First-principles data

Crystal  Symmetry  Case  experiment  Functional  Remark  Result
1T-SnSe2  P-3m1  -  formation enthalpy = -124.7 kJ/mol (298 K)  optB88-vdW  -  enthalpy of formation -0.34 eV atom⁻¹
K2WO4  C2/m  -  -  B3LYP  -  computed minimum direct band gap 6.52 eV
Th3N4  R-3m  -  volume = 16.94 Å³/atom (diffraction)  r2SCAN  -  atomic volume 17.0 Å3/atom
1T-PdTe2  -  on the r2SCAN+rVV10 structure  band gap = 0 eV (C6, a metal, no gap)  HLE17  -  computed E_g 0.00 eV
CoBr2  P-3m1  -  -  rVV10  -  aggregate shear modulus 12.6 GPa; E_iso 32.7 GPa; aggregate Poisson's ratio 0.299; C11 66.6 GPa; C12 27.3 GPa; C13 12.6 GPa
zinc blende InSb  F-43m  -  C44 = 30.2 GPa (cubic, single crystal, 298 K)  r²SCAN0  -  C33 73.2 GPa; C44 33.6 GPa; C66 33.6 GPa
CsCl-type TlI  -  -  zone-centre TO phonon = 52 cm⁻¹ (CsCl type)  HSE06+D3  -  zone-centre transverse optical phonon frequency 38.9 cm^-1
marcasite-type RuAs2  Pnnm  on the r2SCAN structure  optical gap = 0.8 eV (300 K, direct, approximate)  HLE17  -  computed E_g 0.33 eV
chalcopyrite CuGaTe2  I-42d  -  band gap = 1.18 eV (chalcopyrite)  AM05  -  computed minimum direct band gap 0.35 eV
TaCl5  C2/m  -  -  r²SCAN-L  -  a 18.716 angstrom; cell parameter along the b axis 17.999 angstrom; length of lattice vector c 5.968 angstrom; crystallographic angle β 90.59 degrees
NiTa2O6  P42/mnm  -  -  PBE0  in its own antiferromagnetic order  magnetic moment 0.00 μ_B/atom
KYbSiS4  P21  -  -  r²SCANh  -  Yb spin magnetic moment m_s 0.87 Bohr magnetons